{"compound": "GdFeO3-type bismuth manganite", "method": "r²SCAN", "enthalpy of formation [eV/atom]": -1.66}
{"compound": "MgBe2Se3", "space_group": "Cmc21", "system": "temperature: 300", "method": "Boltzmann equation in the hybrid HSE06", "κl,avg (HSE06, T = 300 K) [W/(m K)]": 20.2, "lattice thermal conductivity along the least conductive direction at 300 K (BTE, HSE06) [W/(m K)]": 18.73, "ratio of largest to smallest principal lattice thermal conductivity at 300 K from the phonon Boltzmann equation at the HSE06 level": 1.12, "mean relative phonon linewidth at 300 K (BTE, HSE06) [%]": 0.60, "wave-like tunneling fraction of κL at 300 K from the Boltzmann transport equation with HSE06 [%]": 1.00}
{"compound": "Zr2BBr2", "space_group": "R-3m", "method": "r²SCAN", "electrical resistivity at 300 K [μΩ cm]": 32.9}
{"compound": "LaS5", "space_group": "Cmcm", "system": "(023) surface plane", "method": "r2SCAN+D4", "specific surface energy [J m⁻²]": 0.03}
{"compound": "CuFeO3", "space_group": "R-3", "method": "r2SCAN+U", "remark": "without scattering by spins", "lattice thermal conductivity along the a axis at 300 K from the Boltzmann transport equation with r2SCAN+U [W/(m K)]": 14.63, "lattice thermal conductivity along the b axis at 300 K (BTE, r2SCAN+U) [W/(m K)]": 14.63, "c-axis lattice thermal conductivity at 300 K from the Boltzmann transport equation with r2SCAN+U [W/(m K)]": 16.39, "largest principal value of the r2SCAN+U BTE lattice thermal conductivity tensor at 300 K [W/(m K)]": 16.39, "κl,avg (300 K, isotopically pure, BTE, r²SCAN+U) [W/(m K)]": 15.31}
{"compound": "Cd(NH2)I", "space_group": "Pnma", "method": "r2SCAN+D4", "crystallographic density Dx [g cm⁻³]": 4.20, "energy relative to the most stable decomposition products [meV atom⁻¹]": 21}
{"compound": "Ni3AlO6", "space_group": "P21/m", "system": "double counting: following, bands: r2scan, kelvin: 600, wavelength: 5000", "method": "r2SCAN+DMFT at 600 K with no U on the anions", "remark": "as a metal, which may be false", "paramagnetic gap from the DMFT optics calculation [eV]": 0.0, "solar-weighted absorptance of a smooth, flat surface from dynamical mean-field theory [%]": 74}
{"compound": "Mo2C", "space_group": "I4/mcm", "method": "r²SCAN", "enthalpy of formation [eV/atom]": 0.22, "lab value": "Mo2C (phase not stated): formation enthalpy -10.9 kcal/mol (298 K)"}
{"compound": "Ho6OsO12", "space_group": "R-3", "system": "gap: own, wavelength: 193, period: 100, width: 30, height: 150", "method": "r2SCAN with the gap of VASP's r2SCAN, with independent particles", "index of refraction of the film at 193 nm": 2.60, "extinction coefficient κ of the film at a wavelength of 193 nm": 0.45}
{"compound": "CaAgGe2", "space_group": "Pnma", "method": "r²SCAN", "atomic volume [A^3/atom]": 21.3}
{"compound": "zinc-blende ZnS", "space_group": "F-43m", "method": "r²SCAN", "atomic volume [A^3/atom]": 19.6, "lab value": "volume 20.51 Å³/atom (diffraction)"}
{"compound": "Mg4CdSe5", "space_group": "I-4", "system": "temperature: 300", "method": "r2SCAN+rVV10", "lattice contribution to the thermal conductivity at 300 K, maximized over direction (Boltzmann equation, r2SCAN functional) [W/(m K)]": 7.56, "isotope-pure κph at T = 300 K, averaged over directions (BTE, r2SCAN) [W/(m K)]": 7.46, "4ph scattering rate Γ_4ph normalised by the total rate for heat-carrying modes at 300 K (BTE with r2SCAN force constants) [%]": 13.1, "phonon mean free path at which the normalized cumulative κL reaches 0.5 (BTE with r2SCAN, T = 300 K) [nm]": 139.6, "aa component of the lattice thermal conductivity tensor at 300 K (BTE with r2SCAN force constants) [W/(m K)]": 7.56, "κL along b at 300 K (r2SCAN, phonon BTE) [W/(m K)]": 7.56}